Computed values

According to DFT (PBE), bcc V (10 GPa) has a V/N of 12.8 Å³ per atom. When V (Im-3m) at ambient pressure is measured, the volume is 13.78 Å³/atom (diffraction). According to MACE-MPA-0 (machine-learned potential), Al2LuYO6 (I-42m, no. 121) has a V/N of 10.1 Å³ per atom. At the DFT (PBEsol) level, wurtzite InSb shows a V/N of 34.6 Å³ per atom. In experiments on InSb (F-43m), the volume is 33.85 Å³/atom (diffraction). At the PET-MAD-S 1.6 (machine-learned potential) level, CoHfGe2Si2 (R3m, no. 160) shows a V/N of 16.1 Å³ per atom. According to DFT (PBEsol), cubic CsSnCl3 (Pm-3m) has a V/N of 33.7 Å³ per atom. In experiments on CsSnCl3 (Pm-3m), the volume is 33.35 Å³/atom (diffraction). At the r2SCAN meta-GGA level, hcp Os (biaxial ε_∥ = +2.25%, (0001) plane) shows a V/N of 14.5 Å³ per atom. In the lab, unstrained Os (P63/mmc) shows a volume of 13.99 Å³/atom (diffraction). At the DFT (PBEsol) level, SnSi6Ge7 (R3m, no. 160) (ε_[0001] = -1%, uniaxial) shows a V/N of 22.0 Å³ per atom. According to PBE+U, Mn7TlO12 (Im-3, no. 204) has a V/N of 10.8 Å³ per atom. According to LAK, NbTaNa2O6 (Pmm2, no. 25) (3 GPa) has a V/N of 12.6 Å³ per atom. At the PW91 level, VTaO5 (Pmc2_1, no. 26) shows a V/N of 15.8 Å³ per atom. Experiment gives VTaO5 (Pnma) a volume of 16.19 Å³/atom (diffraction). According to DFT (PBEsol), MnCoPt6 (Pmm2) has a V/N of 14.3 Å³ per atom. According to PET-OMat-S (machine-learned potential), MnP-type PtGe (Pnma, no. 62) has a V/N of 16.8 Å³ per atom. Experimentally, it has a volume of 16.14 Å³/atom (diffraction). At the PET-OMat-S (machine-learned potential) level, Zr3Hf3N4 (Cm, no. 8) (ε_[001] = -2%, uniaxial) shows a V/N of 14.1 Å³ per atom. At the PET-OMat-S (machine-learned potential) level, Zn7HgSeTe7 (Pm, no. 6) (ε_[001] = +1%, uniaxial) shows a V/N of 29.8 Å³ per atom. At the r²SCAN+rVV10 level, W6Mo (Fmmm) (+1.5% uniaxial strain along [010]) shows a V/N of 15.8 Å³ per atom. According to GFN1-xTB (tight binding), WTiS3Se (P3m1) (at 1.5 GPa) (remark: doubtful: it relaxed to a cell whose proportions differ from the given one's by over 8%) has a V/N of 16.7 Å³ per atom.